In the lab, Si0.5Ge0.5 (diamond-type random alloy, Fd-3m) shows a highest zone-centre phonon of 490 cm⁻¹ (film, 300 K, Raman scattering).
Task: estimate the PET-OMAD-S (machine-learned potential) result for ordered Si0.5Ge0.5 (space group Pmma) (-3% biaxial strain in the (100) plane) (remark: without LO-TO splitting).
Answer: ω_max(Γ) 493 cm^-1